First-principles data

compound  symmetry  system  method  E$_{form}$ [eV per atom]  measured
LiCoO2  Pmmn  -  r2SCAN  -1.7  LiCoO2 (R-3m): formation enthalpy -1.761 eV/atom (powder, 300 K)
TaCuO$_{2}$I$_{2}$  #63  -  r²SCAN+rVV10  -1.6  -
CdNi$_{4}$Hf  #216  -  r2SCAN  -0.3  -
ZnNi$_{3}$B$_{2}$  #180  -  r2SCAN  -0.2  -
indium monofluoride (InF)  #129  NM calculation  r²SCAN+U+rVV10  -1.9  -
tin(II) oxalate (SnC$_{2}$O$_{4}$)  #15  -  PBE  -1.2  -
SnNa$_{3}$RbO$_{3}$  #5  -  r2SCAN  -1.4  -
PbCsSb  #44  -  r2SCAN  -0.5  -
AlScCO  #166  -  r²SCAN+rVV10  -1.9  -
NpPtBi  F-43m  -  r2SCAN  -0.9  -
Au$_{3}$Fe$_{4}$CuO$_{12}$  #204  -  r2SCAN  -0.9  -
Pd$_{2}$NiLi  #139  -  r2SCAN  -0.2  -